the calcium tantalum oxide CaTaO$_{3}$ in Pm$\bar{3}$m, No. 221 was studied in DFT (PBEsol), where its bulk modulus equals 203 GPa.
intermetallic Pb$_{3}$Sn$_{5}$ in C222, No. 21 was studied in DFT-LDA (remark: doubtful: it includes the strain energy of another functional's geometry), where its formation energy equals 0.05 eV/atom.
Within PBE+U, Na2MnFeF7 in Imma is found to have a magnetic moment of 0.00 μB/atom.
Within MACE-MPA-0 (machine-learned potential), B2 RuAl in Pm$\bar{3}$m, No. 221 ((001) plane strained biaxially by +2.4%) is found to have a lowest optical phonon at the zone centre (negative if imaginary) of 257.8 cm⁻¹.
Within GFN1-xTB (tight binding), Ti2NbMoS8 in C2/m (+0.5% biaxial strain in the (100) plane) is found to have a density of states within about 0.4 eV of the Fermi level of 0.933 states/eV per atom.
ordered GaSe$_{0.875}$S$_{0.125}$ in Cm, No. 8 was studied in MACE-MPA-0+D3(BJ) (machine-learned potential) (remark: without LO-TO splitting), where its highest zone-center phonon equals 307 cm-1.
SnSeO$_{5}$ in Pnma, No. 62 was studied in MACE-MPA-0 (machine-learned potential) (remark: without LO-TO splitting), where its highest zone-center phonon equals 877 cm-1.
Within r2SCAN+D3(BJ), antiperovskite Sm$_{3}$InN is found to have a density of states within about 0.2 eV of the Fermi level of 2.500 states/eV per atom, a spin polarisation near the Fermi level of 63.72 % and a largest spin moment on one atom of 5.255 μB.
Within DFT (PBEsol), the tin tungsten oxide SnWO$_{5}$ in Pm, No. 6 ((001) plane strained biaxially by +1.6%, remaining dimensions unchanged) is found to have a hole mass (harmonic mean over directions) of 2.066 m_e and a mean in-plane stress, positive in tension of 6.133 GPa.
wüstite (FeO) ((001) plane strained biaxially by +1%, remaining dimensions unchanged) was studied in LAK, where its calculated band gap equals 0.00 eV.
Within HSE06 hybrid DFT, WMoS4 in P-6m2 (-1% biaxial strain in the (0001) plane) is found to have a calculated band gap of 1.39 eV. When unstrained WMoS4 (alloy, P63/mmc) is measured, the band gap is 1.4 eV (photoluminescence at ambient conditions).
the ruthenium cobalt platinum silicide Ru$_{2}$CoPtSi$_{8}$ in P4mm, No. 99 was studied in MACE-MPA-0 (machine-learned potential), where its volume equals 14.8 Å³/atom.
Cd2ZnTe3 in Cm (-0.5% uniaxial strain along [001]) was studied in PET-MAD-S 1.6 (machine-learned potential), where its volume equals 32.8 Å³/atom.
Na2BiSbTe4 in C2/m was studied in DFT (PBEsol), where its volume equals 31.5 Å³/atom.
Within mBJ, Sc2GaAlO6 in P-6m2 is found to have an electron effective mass of 0.69 m_e.
Within HSE06@PBE, CaCO3 in Pnma (+2.4% biaxial strain in the (001) plane, other dimensions held) is found to have a calculated smallest direct gap of 6.932 eV.